DFT results

crystal	symmetry	method	remark	result	observed
orthorhombic NiLa4Te3	Cmmm, no. 65	r2SCAN+rVV10	-	⟨q_Bader⟩(La) 1.45 e; ⟨q_Bader⟩(Ni) -1.72 e; ⟨q_Bader⟩(Te) -1.36 e	-
hexagonal Zn6Ca2Sr	P6/mmm, no. 191	r2SCAN meta-GGA	-	volume per atom 23 Å³ per atom	-
Na2AgAsO4	Pmn21	r2SCAN meta-GGA	-	minimum As–O interatomic distance 1.69 Å; minimum Na–O interatomic distance 2.24 Å; minimum Ag–O interatomic distance 2.35 Å	-
rhombohedral CoCaTl2F6	R-3m, no. 166	r2SCAN+U	-	site-projected magnetic moment of Co 2.66 μB	-
monoclinic PuSm2Ca3N6	C2/m, no. 12	HSE06 hybrid DFT	4f levels left out	calculated energy gap 1.4 eV	-
tetragonal Zn2HfLa	P4/mmm, no. 123	r2SCAN meta-GGA	-	DOS(EF) (with SOC) 0.70 per eV per atom; E_coh (SOC) 3.43 eV/atom	-
hexagonal Au2Ni3La	P6/mmm, no. 191	r2SCAN meta-GGA	-	site-projected magnetic moment of Ni 0.10 μB	-
monoclinic Ga3V4Sc2N3	C2/c, no. 15	r2SCAN meta-GGA	-	volume per atom 13 Å³ per atom	-
Y4BiAs2Te	P2/m	r2SCAN+rVV10	-	mean interband ε″ (800–2500 nm) 2.9	-
monoclinic AlCuBr2Cl2	C2, no. 5	HSE06 hybrid DFT	-	calculated energy gap 4.4 eV	AlCuBr2Cl2 (alloy, P-42c): optical gap 4.39 eV (diffuse reflectance onset)
triclinic V4Sr7Te12O41	P-1, no. 2	r2SCAN meta-GGA	-	C11 90.9 GPa; C12 16.8 GPa; C13 15.4 GPa; C22 68.0 GPa; C23 24.7 GPa; C33 104 GPa	-
tetragonal ZnCdNaF6	P42nm, no. 102	HSE06 hybrid DFT	-	calculated energy gap 0.0 eV	-
triclinic C9H12Cu2N8O3	P-1, no. 2	r2SCAN+rVV10	-	nitrogen 2p occupation number per atom 3.7; occupied N 2p band centre relative to the VBM -4.40 eV; hydrogen 1s occupation number per atom 0.6; occupied H 1s band centre relative to the VBM -5.70 eV	-
K4CrO4	P-1	r2SCAN+U	-	electric field gradient Vzz at Cr 1.63 ×10²¹ V/m²; EFG asymmetry (Cr) 0.89; modulus of the chromium nuclear quadrupole coupling e²Qq/h 5.93 MHz; highest-frequency Cr NQR line 3.33 MHz	-
monoclinic Sn3InAg	C2/m, no. 12	r2SCAN meta-GGA	-	average volume of silver atoms by Bader partitioning 22.4 Å3; average volume of indium atoms by Bader partitioning 26.1 Å3; average volume of tin atoms by Bader partitioning 27.6 Å3	-
orthorhombic Ga4IrY	Cmcm, no. 63	r2SCAN meta-GGA	-	Y 4d PDOS at EF (states/eV/Y atom) 0.36; Ir 5d PDOS at EF (states/eV/Ir atom) 0.30; Ga 4s PDOS at EF (states/eV/Ga atom) 0.040; Ga 4p PDOS at EF (states/eV/Ga atom) 0.19	-
rock-salt ScSe	Fm-3m	r2SCAN meta-GGA	-	⟨q_Bader⟩(Sc) 1.58 e; ⟨q_Bader⟩(Se) -1.58 e	-
Mg2PdZn5	I4/mmm	r2SCAN meta-GGA	-	electric field gradient Vzz at Mg -0.58 ×10²¹ V/m²; EFG asymmetry (Mg) 0.15; modulus of the magnesium nuclear quadrupole coupling e²Qq/h 2.80 MHz; highest-frequency Mg NQR line 0.837 MHz; electric field gradient Vzz at Pd -1.07 ×10²¹ V/m²; EFG asymmetry (Pd) 0.00	-
monoclinic YICl	C2/m, no. 12	HSE06 hybrid DFT	-	maximum absolute local magnetic moment on Y (atomic-sphere integration) 0.34 μB	-
hexagonal V3Ta2Ge	P63/mmc, no. 194	r2SCAN meta-GGA	-	ε2 at 3 eV excluding the intraband (Drude) term 16; ε2 at 5 eV excluding the intraband (Drude) term 12	-
monoclinic Dy2(SO3)2(SO4)·2H2O	C2/c, no. 15	r2SCAN meta-GGA	-	bulk modulus K 64 GPa	-
trigonal Pb2SrCs3F9	P-3m1, no. 164	r2SCAN meta-GGA	-	average volume of cesium atoms by Bader partitioning 37.7 Å3; average volume of strontium atoms by Bader partitioning 16.5 Å3; average volume of lead atoms by Bader partitioning 20.9 Å3; average volume of fluorine atoms by Bader partitioning 18.1 Å3	-
rhombohedral SrZrB2O6	R-3, no. 148	r2SCAN meta-GGA	-	C15 -13.9 GPa	-
monoclinic Sn8Au3Pd2	P2/m, no. 10	r2SCAN meta-GGA	-	C46 17.4 GPa	-
orthorhombic Zn5Ni6Ge	Immm, no. 71	r2SCAN meta-GGA	-	ε2 at 3 eV excluding the intraband (Drude) term 7.5; ε2 at 5 eV excluding the intraband (Drude) term 8.6	-
Rb2CaUSe4	P2/m	HSE06 hybrid DFT	-	calculated energy gap 2.2 eV	-
triclinic VGaLi2O4	P-1, no. 2	r2SCAN+U	-	CBM effective mass 4.70 mₑ	-
triclinic Hf7CaO15	P-1, no. 2	r2SCAN meta-GGA	-	E_coh (SOC) 7.48 eV/atom	-
Hg2ReO5	P-1	r2SCAN+rVV10	-	formation energy -1.2 eV/atom	-
orthorhombic AlHo2	Pnma, no. 62	r2SCAN meta-GGA	-	modulus of rigidity (G) 32.9 GPa; elastic modulus 83.2 GPa; negative ratio of transverse to axial strain 0.27; mass density 7.69 g/cm3; bulk modulus 58.6 GPa; universal anisotropy factor AU 0.45	-
monoclinic NiLa3Si3	C2/m, no. 12	r2SCAN meta-GGA	-	net spin moment 0.0 μB per atom	-
monoclinic AlIn2Ag8	C2/m, no. 12	r2SCAN meta-GGA	-	density of electronic states at εF 0.25 per eV per atom	-